Benchmark for LiGdCl4 (I41/a)

Volume. Calculations give 23 Å³/atom with r2SCAN meta-GGA, 23.49 Å³/atom with GGA-PBE and 22.58 Å³/atom with r2SCAN+rVV10. Measurements give 22.91 Å³/atom (diffraction).